At the HSE06 level, SiS$_{2}$ (I$\bar{4}$2d) shows a net magnetization of 0.0 μB per atom.
At the Boltzmann equation in r2SCAN level, zinc blende MgSe (F$\bar{4}$3m) (temperature: 300, grain: 20) shows a directionally averaged lattice thermal conductivity κ$_{L}$ at 300 K from the r2SCAN phonon BTE of 26.87 W m⁻¹ K⁻¹, a worst-direction phonon thermal conductivity k$_{ph}$ at 300 K (Boltzmann transport, r2SCAN) of 26.87 W m⁻¹ K⁻¹, a highest-to-lowest directional ratio of lattice thermal conductivity κ$_{l}$ at 300 K obtained by solving the BTE with r2SCAN force constants of 1.00, a mean phonon Γ/ω at 300 K (r2SCAN BTE) of 0.74 %, an off-diagonal fraction κ$_{OD}$/κ$_{L}$ at 300 K (BTE, r2SCAN) of 0.65 % and an average lattice thermal conductivity at 300 K for a grain size of 20 nm (r2SCAN) of 5.5 W m⁻¹ K⁻¹.
At the HSE06 level, SnTa$_{2}$O$_{6}$ (Cm) shows a computed VBM–CBM gap of 3.5 eV.
At the Boltzmann equation in r2SCAN level, Cs2SmReN4 (P21/m) shows an off-diagonal fraction κ$_{OD}$/κ$_{L}$ at 300 K (BTE, r2SCAN) of 9.59 %, a highest-to-lowest directional ratio of lattice thermal conductivity κ$_{l}$ at 300 K obtained by solving the BTE with r2SCAN force constants of 1.77, a worst-direction phonon thermal conductivity k$_{ph}$ at 300 K (Boltzmann transport, r2SCAN) of 0.93 W m⁻¹ K⁻¹, a mean phonon Γ/ω at 300 K (r2SCAN BTE) of 2.22 % and an orientationally averaged κ$_{lat}$ at 300 K from r2SCAN of 1.41 W m⁻¹ K⁻¹.
According to r²SCAN, K$_{4}$Ga$_{4}$Ge$_{12}$Si$_{7}$ (P$\bar{4}$3n) (temperature: 300) has a maximum directional lattice thermal conductivity at 300 K from the Boltzmann transport equation with r2SCAN of 5.59 W m⁻¹ K⁻¹, a directionally averaged lattice thermal conductivity κ$_{l}$ at 300 K for a monoisotopic composition (Peierls–Boltzmann equation, r2SCAN) of 5.70 W m⁻¹ K⁻¹, a Γ$_{4ph}$/Γ$_{total}$ of heat-carrying phonons (r2SCAN, 300 K) of 10 %, a phonon mean free path at which the normalized cumulative κ$_{L}$ reaches 0.5 (BTE with r2SCAN, T = 300 K) of 186.1 nm, a κ$_{lat}$ along the a axis at 300 K from the phonon Boltzmann equation in r2SCAN of 5.59 W m⁻¹ K⁻¹ and a phonon thermal conductivity along b at 300 K from r²SCAN Boltzmann transport calculations of 5.59 W m⁻¹ K⁻¹.
According to r²SCAN, RhSbAs (P21/c) has an average volume per atom of 20 Å³ per atom.
According to r2SCAN+U, Ni$_{3}$MnO$_{4}$ (Pm$\bar{3}$m) has an average volume per atom of 10 Å³ per atom.
At the r2SCAN, quasi-harmonic to first order level, Zn$_{3}$BeSi$_{2}$O$_{8}$ (R3) shows a mean linear thermal expansion coefficient at 300 K from r2SCAN of 1.8 ppm/°C, a r²SCAN mean coefficient of linear thermal expansion (CLTE) between 300 and 1000 K of 3.5 ppm/°C, a thermodynamic Gruneisen parameter γ$_{th}$ at T = 300 K from the r2SCAN meta-GGA of 0.31, a r2SCAN thermal pressure coefficient at 300 K of 0.75 MPa/K, a r2SCAN a-axis CTE at 300 K of 1.4 ppm/°C and an axial thermal expansivity along b at T = 300 K from r²SCAN of 1.4 ppm/°C.
At the a photodiode's simulation (drift-diffusion, with HSE06's gap and AMSET on r2SCAN's bands) level, tetragonal YOF (P4/nmm) shows a bandwidth-efficiency product of 0.00 GHz and a QE at 193 nm of 0.00 %.
According to HSE06 with spin-orbit coupling where it matters, over all directions, SrSe2 (P63/mmc) has a CBM effective mass of 0.79 m₀.
At the r²SCAN level, a full-Heusler Ru$_{2}$TiGe(100) slab shows a surface energy of 2.9 J m⁻².
At the r2SCAN+D4 level, Bi$_{3}$Sb$_{4}$ (R$\bar{3}$m) shows a net magnetization of 0.0 μB per atom.
According to r²SCAN, Sr$_{4}$In$_{2}$S$_{5}$ (R$\bar{3}$m) has an average volume per atom of 27 Å³ per atom.
At the r2SCAN+rVV10 level, CdZnInOF5 (Pna21) shows a net magnetization of 0.0 μB per atom.
At the r²SCAN level, MgAl$_{2}$S$_{4}$ (Cmcm) shows an average volume per atom of 23 Å³ per atom. In experiments on MgAl2S4 (Pnma), the volume is 19.10 Å³/atom (diffraction).
At the r2SCAN+rVV10, for the best-conducting or the mean polarisation level, Ta3N2 (P63/mmc) (remark: above a zero of ε1 at 0.74 eV that is too damped to count) shows a lowest plasmon energy (best-conducting or mean polarization) of 15.51 eV.